{"formula": "ZrV2CN2 (11-20)", "sg": "P3m1", "case": "9.1 Å thick", "xc": "PBEsol", "density of states within about 0.2 eV of the Fermi energy [states/eV per atom]": 0.538}
{"formula": "HfTa2C3 (001)", "sg": "I4/mmm", "case": "13.5 Å thick", "xc": "vdW-DF-cx", "density of states within about 0.2 eV of the Fermi energy [states/eV per atom]": 0.333}
{"formula": "Na6ZnSn2", "sg": "C2/m", "xc": "LDA", "density of states within about 0.2 eV of the Fermi energy [states/eV per atom]": 0.126}
{"formula": "MoSeTe", "sg": "Pmn21", "case": "sheet, 2 layers", "xc": "PBE+D3(BJ)", "density of states within about 0.2 eV of the Fermi energy [states/eV per atom]": 0.304}
{"formula": "Nb2C", "sg": "P-3m1", "case": "(11-20) surface, 4.7 Å film", "xc": "LDA", "density of states within about 0.2 eV of the Fermi energy [states/eV per atom]": 0.862}
{"formula": "PdFe3 (110)", "sg": "Fm-3m", "case": "6.2 Å thick", "xc": "PBE", "density of states within about 0.2 eV of the Fermi energy [states/eV per atom]": 0.977, "spin polarization near EF [%]": -62.70, "largest on-site spin moment [μB]": 3.026}
{"formula": "B2 FeAl", "xc": "PBE", "density of states within about 0.2 eV of the Fermi energy [states/eV per atom]": 1.118, "Fermi-surface average of vF [10⁵ m/s]": 3.056, "spin polarization near EF [%]": -76.13, "largest on-site spin moment [μB]": 0.740, "expt.": "ordered moment 0 μB (for Fe)"}
{"formula": "Ni2GeSi", "sg": "Pmc21", "xc": "PBE", "density of states within about 0.2 eV of the Fermi energy [states/eV per atom]": 0.281}
{"formula": "BaSi2", "sg": "P6/mmm", "xc": "PBEsol", "density of states within about 0.2 eV of the Fermi energy [states/eV per atom]": 0.580}
{"formula": "Ag", "sg": "Fm-3m", "case": "(111) surface, 7.2 Å film", "xc": "revPBE", "density of states within about 0.2 eV of the Fermi energy [states/eV per atom]": 0.300}
{"formula": "Hf2ZrC3 (10-10)", "sg": "P-3m1", "case": "11.3 Å thick", "xc": "optB88-vdW", "density of states within about 0.2 eV of the Fermi energy [states/eV per atom]": 0.481}
{"formula": "PtSeTe", "sg": "P3m1", "case": "free-standing 2D crystal, thickness of 2 layers", "xc": "rev-vdW-DF2", "density of states within about 0.2 eV of the Fermi energy [states/eV per atom]": 0.329}
{"formula": "HfTiSi2", "sg": "P21/m", "xc": "LDA", "density of states within about 0.2 eV of the Fermi energy [states/eV per atom]": 0.285}
{"formula": "TaNb2N3 (10-10)", "sg": "P-62m", "case": "13.4 Å thick", "xc": "PBEsol", "density of states within about 0.2 eV of the Fermi energy [states/eV per atom]": 0.376}
{"formula": "Zr", "sg": "Fm-3m", "case": "(001) surface, 6.8 Å film", "xc": "PBE", "density of states within about 0.2 eV of the Fermi energy [states/eV per atom]": 1.952}
{"formula": "RuAl (001)", "sg": "P213", "case": "4.8 Å thick", "xc": "optB88-vdW", "density of states within about 0.2 eV of the Fermi energy [states/eV per atom]": 1.239}
{"formula": "MnAu2 (001)", "sg": "I4/mmm", "case": "17.4 Å thick", "xc": "PBEsol", "density of states within about 0.2 eV of the Fermi energy [states/eV per atom]": 0.443, "spin polarization near EF [%]": -33.32, "largest on-site spin moment [μB]": 3.799}
{"formula": "HfIrSi2 (100)", "sg": "Pmn21", "case": "4.0 Å thick", "xc": "PBE", "density of states within about 0.2 eV of the Fermi energy [states/eV per atom]": 0.620}
{"formula": "MgNi2AgGe2", "sg": "Pmn21", "case": "(100) surface, 4.0 Å film", "xc": "PBE", "density of states within about 0.2 eV of the Fermi energy [states/eV per atom]": 0.638}
{"formula": "Mo3CP2 (10-10)", "sg": "R32", "case": "7.8 Å thick", "xc": "r2SCAN", "density of states within about 0.2 eV of the Fermi energy [states/eV per atom]": 0.548}
{"formula": "hcp Mn", "xc": "LDA", "density of states within about 0.2 eV of the Fermi energy [states/eV per atom]": 1.313, "Fermi-surface average of vF [10⁵ m/s]": 3.323}
{"formula": "MnNi4 (110)", "sg": "I4/mmm", "case": "3.4 Å thick", "xc": "PBEsol", "remark": "doubtful", "density of states within about 0.2 eV of the Fermi energy [states/eV per atom]": 2.119}
{"formula": "W", "case": "thin (110)-oriented layer, thickness of about 13 Å, with substitution of the outermost W by Ag", "xc": "r2SCAN", "density of states within about 0.2 eV of the Fermi energy [states/eV per atom]": 0.596}
{"formula": "HfZrTiN3", "sg": "P3m1", "xc": "PBEsol", "density of states within about 0.2 eV of the Fermi energy [states/eV per atom]": 0.338, "Hill shear modulus [GPa]": 171.5, "Hill-averaged Young's modulus [GPa]": 426.3, "second-order elastic constant C11 [GPa]": 490.5, "second-order elastic constant C12 [GPa]": 144.3, "second-order elastic constant C13 [GPa]": 189.7}
{"formula": "HfZrN (100)", "sg": "Cmmm", "case": "15.0 Å thick", "xc": "r2SCAN", "density of states within about 0.2 eV of the Fermi energy [states/eV per atom]": 0.558}
{"formula": "TaRuCoAl (110)", "sg": "P4mm", "case": "4.4 Å thick", "xc": "PBE", "remark": "doubtful", "density of states within about 0.2 eV of the Fermi energy [states/eV per atom]": 0.908}
{"formula": "ordered Sn0.5Ge0.5 (10-10)", "sg": "P63/mmc", "case": "13.3 Å thick", "xc": "PBEsol", "remark": "doubtful", "density of states within about 0.2 eV of the Fermi energy [states/eV per atom]": 0.450}
{"formula": "ZrTe2", "sg": "P-3m1", "case": "free-standing 2D crystal, number of layers: 1", "xc": "LDA", "density of states within about 0.2 eV of the Fermi energy [states/eV per atom]": 0.328}
{"formula": "TaNb", "sg": "Cmmm", "case": "(010) surface, 9.3 Å film", "xc": "PBEsol", "density of states within about 0.2 eV of the Fermi energy [states/eV per atom]": 1.297}
{"formula": "ScAu2 (001)", "sg": "I4/mmm", "case": "4.4 Å thick", "xc": "PBE", "density of states within about 0.2 eV of the Fermi energy [states/eV per atom]": 0.778}
{"formula": "NbSnS2Se2", "sg": "Cm", "xc": "r2SCAN+rVV10", "density of states within about 0.2 eV of the Fermi energy [states/eV per atom]": 0.387}
{"formula": "LaFe2AsN", "sg": "Cmcm", "case": "(100) surface, 7.7 Å film", "xc": "BLYP", "remark": "doubtful", "density of states within about 0.2 eV of the Fermi energy [states/eV per atom]": 0.935}